## tetragonal Ta2Pd (space group P4/nmm, no. 129), under +1.5% shear between [001] and [100]
PET-OMAD-S (machine-learned potential) results
remark: without LO-TO splitting
top zone-centre optical mode: 187 cm⁻¹

## monoclinic InSn (space group P21/m, no. 11)
hybrid DFT (HSE06) results
theoretical bandgap: 0.0 eV
experimental value: InSn (phase not stated): band gap 0 eV (a metal, no gap)

## monoclinic In3BN2As2 (space group Cm, no. 8), at the lattice parameters of Ga3BN2As2
PET-MAD-S 1.6 (machine-learned potential) results
lowest optical-branch frequency at the BZ center (negative for an imaginary mode): 47.40 cm⁻¹

## IrIn6 (space group P4/mmm), at 4 GPa
TM results
theoretical bandgap: 0.0 eV

## tetragonal CuPt4 (space group I4/m, no. 87)
DFT (PBEsol) results
elastic modulus C33: 320.1 GPa
elastic modulus C44: 97.56 GPa
ν_VRH: 0.376
polycrystalline longitudinal sound velocity: 4.296 km/s
aggregate shear-wave velocity VS: 1.917 km/s
Debye temperature from elastic constants: 264.8 K

## tetragonal Ba2InO3Cl (space group P4/nmm, no. 129)
BEEF-vdW results
cell volume per atom: 20 Å³/atom

## tetragonal WNi4 (space group I4/mmm, no. 139)
DFT (PBEsol) results
lowest optical-branch frequency at the BZ center (negative for an imaginary mode): 113.9 cm⁻¹

## B19 TiNi (space group Pmma)
hybrid DFT (HSE06) results
remark: without LO-TO splitting
top zone-centre optical mode: 280 cm⁻¹

## L10 CoPt (space group P4/mmm, no. 123), uniaxial strain ∥ [110]: +2.4%
DFT (r2SCAN) results
net magnetization: 1.2 Bohr magnetons per atom
experimental value: unstrained CoPt (P4/mmm): net moment 1.2 μB/atom

## monoclinic Fr2CsK3Cl6 (space group C2/m, no. 12), at the lattice parameters of Fr2CsK3Br6
hybrid DFT (HSE06) results
theoretical minimum direct energy gap: 5.591 eV

## monoclinic Mg2CdTeSe2 (space group Cc, no. 9)
DFT (PBEsol) results
formation enthalpy: -0.9 eV atom⁻¹

## monoclinic Y4S4TeSe (space group C2/m, no. 12)
DFT (PBEsol) results
cell volume per atom: 28 Å³/atom

## LaInGa (space group P3m1)
DFT (r2SCAN) results
mean density of states in a window of roughly ±0.2 eV centred on EF: 0.477 states/eV per atom
Fermi velocity averaged over the Fermi surface: 4.992 10⁵ m/s

## rhombohedral In2GaAlP4 (space group R3m, no. 160)
vdW-DF3-opt2 results
cell volume per atom: 23 Å³/atom

## HgZn3STe3 (space group P3m1), +0.8% biaxial strain in the (10-10) plane
PBEsol+U results
theoretical bandgap: 0.0 eV

## orthorhombic ZrTe (space group Pnma, no. 62), at the lattice parameters of TiTe
DFT (PBEsol) results
lowest optical-branch frequency at the BZ center (negative for an imaginary mode): 73.38 cm⁻¹